Q: What does PBEsol give for gamma-HMnO2 (applied [100]–[010] shear of +2.25%)?
A: The net magnetic moment is 0.0 μB/atom.

Q: What does HSE06@PBE give for InGa4AlP6 (space group R3) (ε_biax = -2% in the (0001) plane)?
A: The calculated smallest direct gap is 2.382 eV.

Q: What does PBE give for Ta3Zr2N5 (space group R-3m)?
A: The volume is 11 Å³/atom.

Task: estimate the PBE result for TaSiC2 (space group P3m1) (ε_biax = -1.5% in the (0001) plane).
Answer: density of states within about 0.2 eV of the Fermi level 0.237 states/eV per atom

Q: What does optB88-vdW give for Mo2Ti2S7Se (space group P3m1)?
A: The density of states within about 0.4 eV of the Fermi level is 0.260 states/eV per atom.

Q: What does PBE give for Hf5CN4 (space group C2/m)?
A: The formation energy is -1.6 eV/atom.

Q: What does rVV10 give for 2H graphite (C)?
A: The lattice constant a is 2.470 Å, the density is 2.242 g/cm³, the mean distance to the nearest neighbour is 1.426 Å, the shortest distance from C to its first shell of neighbours is 1.426 Å and the longest distance from C to its first shell of neighbours is 1.426 Å.
As measured, it has a = 2.46, c = 6.708 Å (2H graphite) and a density of 2.3 g/cm³ (pyrolytic graphite).

Q: What does PBEsol give for HfZrO4 (space group I4_1/a) (-2.4% uniaxial deformation along [001])?
A: The energy relative to the unstrained cell is 6.973 meV/atom and the uniaxial stress, positive in tension is -8.389 GPa.

Task: estimate the GW (G0W0@PBEsol) result for AlB3N4 (space group Pm).
Answer: calculated band gap 4.2 eV

Q: What does HSE06@PBE give for a nanosheet of Re2MoS5Se?
A: The calculated band gap is 0.9 eV.

Q: What does r2SCAN give for a nanosheet of Al2TeSe?
A: The mean in-plane Young's modulus of the sheet is 68.17 N/m.

Q: What does r2SCAN give for GaSb (ε_biax = +2% in the (001) plane)?
A: The energy relative to the unstrained cell is 5.939 meV/atom and the mean in-plane stress, positive in tension is 1.733 GPa.

Q: What does PBEsol give for InScO3 (space group P6_3/mmc)?
A: The volume is 13 Å³/atom.

Task: estimate the WC result for CaLuAl4Ge4 (space group P2/m) (in the SrLuAl4Ge4 lattice).
Answer: density of states within about 0.2 eV of the Fermi level 0.217 states/eV per atom

Task: estimate the BLYP result for InCuH2O2 (space group P-4m2) (remark: doubtful).
Answer: density of states within about 0.2 eV of the Fermi level 0.127 states/eV per atom

Task: estimate the r²SCAN+D3(BJ) result for Li3Ag (space group Fm-3m).
Answer: volume 16 Å³/atom

Task: estimate the PET-OMat-S (machine-learned potential) result for BaCeNCl3 (space group Ima2) (ε_biax = +1.2% in the (001) plane).
Answer: volume 27 Å³/atom

Task: estimate the r2SCAN result for K2AuSbCl6 (space group Fm-3m).
Answer: hole mass (harmonic mean over directions) 0.287 m_e

Q: What does PBE0@PBE give for 2H-WSe2 (space group P63/mmc)?
A: The calculated smallest direct gap is 2.811 eV.
Experiment gives WSe2 (P63/mmc) a smallest direct gap of 1.69 eV (as the energy of the A exciton, extrapolated to 0 K, by reflectance contrast spectroscopy, on a flake 20 nm thick).

Q: What does PBEsol give for Ge2Si (space group Imm2) (remark: without LO-TO splitting)?
A: The highest zone-center phonon frequency is 402 cm-1.

Task: estimate the r2SCAN result for cubic perovskite RbZnF3 (space group Pm-3m) (ε_biax = -1% in the (110) plane) (remark: doubtful).
Answer: hole mass (harmonic mean over directions) 1.119 m_e

Task: estimate the PET-OMAD-S (machine-learned potential) result for Ga3As2Bi (space group I-4m2).
Answer: formation energy -0.1 eV/atom

Q: What does rev-vdW-DF2 give for Hf4S3SeTe4 (space group P3m1)?
A: The density is 7.264 g/cm³, the mean distance to the nearest neighbour is 2.677 Å, the lattice constant a is 3.783 Å, the lattice constant c is 25.81 Å and the mean distance from the Hf site to its 6 nearest neighbours is 2.731 Å.

Q: What does r2SCAN give for Li8PbO6 (space group R-3) (+0.8% uniaxial strain along [0001]) (remark: doubtful)?
A: The hole mass (harmonic mean over directions) is 1.576 m_e.